Calculated properties

Calculations on Y2CN (No. 166) with DFT-PBE yield a bulk modulus of 138 GPa. With DFT-PBEsol, we obtain for Ga2NP (No. 115) a bulk modulus of 118 GPa. Calculations on ilmenite-type ZnSiO3 (No. 148) with DFT (r2SCAN) yield a bulk modulus of 215 GPa. When it is measured, the bulk modulus is 216 GPa (powder, static compression to 12 GPa). Calculations on Li3Hf2Ir3B (No. 160) with PET-OMat-S (machine-learned potential) yield a bulk modulus of 147 GPa. Calculations on MnPtNi2 (No. 10) with SevenNet-0 (machine-learned potential) yield a bulk modulus of 164 GPa. With rigid-ion Morse (force field), we obtain for Mg2ZrGeO6 (No. 146) a bulk modulus of 163 GPa. With PBE+D4, we obtain for ordered Mg0.5Zn0.5Se (No. 160) a bulk modulus of 53 GPa. With PET-MAD-S 1.6 (machine-learned potential), we obtain for ThCu2Ge2 (No. 129) a bulk modulus of 112 GPa. With PET-OMat-S (machine-learned potential), we obtain for L12-ordered NiPt3 a bulk modulus of 224 GPa. With rev-vdW-DF2, we obtain for Mo4S2SeTe5 (P3m1) a bulk modulus of 45 GPa. Calculations on YScInN3 (No. 156) with PET-OMat-S (machine-learned potential) yield a bulk modulus of 162 GPa. Calculations on ZrMoN2 (No. 164) (P-3m1 order with 8% unlike pairs) with PET-OMAD-S (machine-learned potential) yield a bulk modulus of 280 GPa. With PET-OMat-S (machine-learned potential), we obtain for rock-salt SnP (Fm-3m) a bulk modulus of 66 GPa. Calculations on WMoCuAl5 (No. 123) with EAM (force field) yield a bulk modulus of 91 GPa. Calculations on Sc2GeSiO7 (No. 8) with MACE-MPA-0 (machine-learned potential) yield a bulk modulus of 148 GPa. With DFT (r2SCAN), we obtain for AgI (Fm-3m) a bulk modulus of 39 GPa. As measured, AgI (Fm-3m) has a bulk modulus of 26 GPa (B1, 298 K, high-pressure phase, extrapolated to zero pressure, Birch-Murnaghan fit with K0' assumed 5.4, high-pressure X-ray diffraction). Calculations on SrAl2ZrO6 (No. 164) with MACE-MPA-0 (machine-learned potential) yield a bulk modulus of 149 GPa. Calculations on ordered Sc0.25In0.75N (No. 221) with DFT-PBEsol yield a bulk modulus of 186 GPa. Calculations on Bi2FeAlO6 (No. 146) with PET-OMat-S (machine-learned potential) yield a bulk modulus of 116 GPa. With Stillinger-Weber (force field), we obtain for ordered Cd0.25Zn0.75S (No. 156) a bulk modulus of 81 GPa. Calculations on TiSiO4 (No. 216) with MACE-MPA-0 (machine-learned potential) yield a bulk modulus of 105 GPa. With DFT-PBE, we obtain for ordered Ga0.5Al0.5Sb (No. 156) a bulk modulus of 46 GPa. With DFT (LDA), we obtain for Al3BN4 (No. 215) a bulk modulus of 242 GPa. With WC, we obtain for chalcopyrite MgSnAs2 a bulk modulus of 51 GPa. Calculations on ordered NiGe0.25Si0.75 (No. 146) with PET-OMat-S (machine-learned potential) yield a bulk modulus of 163 GPa. With PET-OMat-S (machine-learned potential), we obtain for ScCuCdAl (F-43m) a bulk modulus of 80 GPa. With PET-OMAD-S (machine-learned potential), we obtain for ordered Hf0.6Zr0.4N (No. 71) a bulk modulus of 258 GPa. With DFT (r2SCAN), we obtain for N-phase NaNbO3 a bulk modulus of 119 GPa. As measured, NaNbO3 (Pbcm) has a bulk modulus of 157.5 GPa (298 K). Calculations on Ti4VCN4 (No. 71) with MACE-MPA-0 (machine-learned potential) yield a bulk modulus of 276 GPa. With DFT (LDA), we obtain for ordered Si0.5Ge0.5 (No. 186) (on the lattice of SiSn) a bulk modulus of 23 GPa. With PET-OMat-S (machine-learned potential), we obtain for HfZrTaN3 (P3m1) a bulk modulus of 269 GPa. Calculations on Ta2Mo3CN4 (P3m1) with PET-OMat-S (machine-learned potential) yield a bulk modulus of 342 GPa.